Computed values

Compound	Space group	System	Functional	Remark	Result	observed
monoclinic ZnMgP	C2/m	-	GGA-PBEsol	-	E_f -0.33 eV/atom	-
tetragonal CuPt2Zr	I4/mmm	-	TM	-	E_f -0.80 eV/atom	-
tetragonal Ru2BaGeAs	I4mm	-	PET-OMat-S (machine-learned potential)	-	wavenumber of the lowest-lying optical phonon at the Brillouin zone centre (negative if imaginary) 83.54 cm^-1	-
trigonal CdMgSSe	P3m1	-	HSE06	-	computed Eg 2.41 eV	-
tetragonal ZnMgSr2N	P4/mmm	-	HSE06	without LO-TO splitting	highest optical phonon frequency at Γ 523 cm^-1	-
rhombohedral arsenic	-	-	HSE06+D3(BJ)	-	atomic volume 20.1 Å³/atom	volume 21.52 Å³/atom (299 K, diffraction)
monoclinic BiSn6Au3Sb2	C2/m	+1.5% uniaxial strain along [001]	PET-OMat-S (machine-learned potential)	-	atomic volume 27.0 Å³/atom	-
tetragonal AlGa4N5	I-4m2	-	PET-OMAD-S (machine-learned potential)	-	atomic volume 11.2 Å³/atom	-
tetragonal Cu3CaB	P4mm	on the lattice of CaPd3B	HSE06	-	computed Eg 0.00 eV	-
NiSnO2	P63/mmc	-	HSE06	not the ground state; without LO-TO splitting	highest optical phonon frequency at Γ 687 cm^-1	-
orthorhombic VLi3S2Se2	Cmm2	-	r²SCAN+D3(BJ)-ATM	-	⟨ε∞⟩ 3.400; directionally averaged long-wavelength refractive index 1.844	-
Pd3Al	Pm-3m	on the lattice of Pd3In	PBEsol+SOC	-	density of states within about 0.2 eV of the Fermi energy 0.876 states/eV per atom; mean carrier speed at the Fermi energy 3.147 10⁵ m/s	-
monoclinic Cu3Ir2	C2/m	-	r²SCAN	-	atomic volume 12.9 Å³/atom	-
monoclinic V6Pb2BaO18	C2	-	N12	-	orientationally averaged effective hole mass (harmonic average) 4.325 m0	-
Cs2Mg2PAs	P4mm	-	PBEsol+D3(BJ)	doubtful: it includes the strain energy of another functional's geometry	E_f -0.70 eV/atom	-
L10 CuAu	-	-	HISS+SOC	-	wavenumber of the lowest-lying optical phonon at the Brillouin zone centre (negative if imaginary) 132.5 cm^-1	-
monoclinic Nb2TaN	C2/m	-	r²SCAN+rVV10	-	E_f -0.74 eV/atom	-
triclinic SrAs2Se2S2	P1	-	evGW0@r²SCAN	-	computed Eg 2.38 eV	-
FrInO2	I-42d	-	HSE06	-	computed Eg 3.10 eV	-
monoclinic GaCsTe2	C2	-	GGA-PBEsol	-	atomic volume 45.6 Å³/atom	GaCsTe2 (C2/c): volume 38.40 Å³/atom (diffraction)
rhombohedral SnPbS2	R-3m	-	r²SCAN+rVV10+SOC	-	E_f -0.55 eV/atom	-
CoSiO3	Pmma	-	r²SCAN+rVV10	-	wavenumber of the lowest-lying optical phonon at the Brillouin zone centre (negative if imaginary) -57.21 cm^-1	-
orthorhombic Ta4Ti4SiGe3	Amm2	-	r²SCAN-L	-	atomic volume 17.0 Å³/atom	-
RbNaAg4Au2S4	C2/m	-	AM05	-	effective mass of electrons 0.38 m0	-
AgCs2GaF6	P-3m1	on the lattice of AgTl2GaF6	HSE06	-	computed minimum direct band gap 5.365 eV	-
tetragonal SnPdNi	I4/mmm	-	LDA	-	density of states within about 0.2 eV of the Fermi energy 0.671 states/eV per atom	-
trigonal Al2Ga2N3As	P3m1	at 5 GPa	WC	-	density of states within about 0.2 eV of the Fermi energy 0.132 states/eV per atom	-
orthorhombic Hg5ZnTe6	I222	-	r²SCAN	-	E_f -0.17 eV/atom	-
tetragonal InCuTi2	P4/mmm	-	r²SCAN+SOC	-	net spin moment 0.57 μ_B/atom	-
cubic Zn3BeTe4	P-43m	+0.75% biaxial strain in the (111) plane	LDA	-	computed Eg 1.43 eV	-
cubic PbIrNb	F-43m	-	optB88-vdW	-	wavenumber of the lowest-lying optical phonon at the Brillouin zone centre (negative if imaginary) 157.9 cm^-1	-
Ti2AlCu	P4/mmm	-	MACE-MPA-0 (machine-learned potential)	doubtful: the cell is unstable against strain in DFT	Voigt–Reuss–Hill shear modulus 51.51 GPa; Young's modulus E in the Hill approximation 134.8 GPa; elastic stiffness c11 150.1 GPa; elastic stiffness c12 90.19 GPa; elastic stiffness c13 103.3 GPa; elastic stiffness c33 167.4 GPa	-